SrCdDySbO6 (F-43m) by PBE → computed band gap 0.00 eV
TaCl2Br2 (Cm), at 3 GPa by HSE06 → computed band gap 1.85 eV
Mg2SSe (P3m1), +2% uniaxial strain along [0001] by PBE0@PBE → computed band gap 4.39 eV
HfZr3O8 (Amm2), -0.5% equibiaxial strain in (010) by HSE06@PBE → computed band gap 6.15 eV
WMoS4 (P-6m2), +0.5% uniaxial strain along [0001] by GW (G0W0 from LDA) → computed band gap 1.39 eV; vs measured: unstrained WMoS4 (alloy, P63/mmc): band gap = 1.4 eV (photoluminescence at ambient conditions)
chalcopyrite zinc tin diphosphide (I-42d), [001] axis strained uniaxially by -1.5% by GLLB-SC → computed band gap 1.66 eV; vs measured: unstrained ZnSnP2 (chalcopyrite, I-42d): band gap = 1.66 eV (at Γ)
ScGa2AlN4 (P-42m), at 16 GPa by HSE06 → computed band gap 4.39 eV
YLuSi2O7 (C2/m) by mBJ → computed band gap 6.88 eV
MgZnO2 (P-4m2), -0.8% equibiaxial strain in (110) by PBE+D3(BJ) → computed band gap 1.95 eV; vs measured: MgZnO2 (alloy, P63mc): band gap = 4.5 eV (film)
Nb2S3Se, sheet, +1.2% biaxial strain in its plane by PBEsol → computed band gap 0.00 eV
LiAlTaP3 (Ama2), +3% shear strain between [001] and [010] by r2SCAN → computed band gap 0.00 eV
clinocervantite (antimony dioxide), [100] axis strained uniaxially by -1.5% by HSE06@PBE → computed band gap 3.36 eV; vs measured: unstrained SbO2 (Pna21): band gap = 3.26 eV (powder, UV-vis absorption at room temperature)
rock-salt TiN (Fm-3m), +1% uniaxial strain along [001] by LDA → computed band gap 0.00 eV; vs measured: unstrained TiN (rock-salt (B1), Fm-3m): band gap = 0 eV (a metal, no gap)
Pt3Fe (P4/mmm), +1.2% biaxial strain in the (001) plane by PW91 → computed band gap 0.00 eV
Cd5SSe2Te2 (R3m) by r2SCAN → computed band gap 0.47 eV
In7AlP2As6 (Pm), at 2 GPa by HSE03 → computed band gap 0.72 eV